compound & space group & system & theory & remark & atomic volume [A^3/atom] & experiment \\
\hline
TiH4 & C2/c & at 2 GPa & rev-vdW-DF2 & - & 6 & - \\
orthorhombic dicobalt carbide & Pnnm, orthorhombic & -1.5% axial strain in the [100] direction & PET-OMAD-S (machine-learned potential) & - & 9 & unstrained Co2C (Pnnm): volume 9.38 Å³/atom (diffraction) \\
tetragonal CoPt$_{2}$Zn & P4mm, tetragonal & - & r2SCAN meta-GGA & - & 14 & - \\
monoclinic Cr$_{2}$Pd$_{3}$Pt$_{5}$ & Pm, monoclinic & ferromagnetic & HSE12s & doubtful: the cell isn't fully relaxed & 15 & - \\
Zr2AgNi3In2 & P-4m2 & -3% uniaxial strain along [001] & PET-OMat-S (machine-learned potential) & - & 17 & - \\
Ba2CaB2O6 & R-3m & - & r2SCAN meta-GGA & - & 14 & Ba2CaB2O6 (C2/m): volume 13.76 Å³/atom (diffraction) \\
C18H16N2O4 & P-1 & - & rVV10 & - & 9 & volume 9.92 Å³/atom (293 K, diffraction) \\
rhombohedral Ba$_{2}$PdTe & R$\bar{3}$m, rhombohedral & - & DFT-LDA & - & 36 & - \\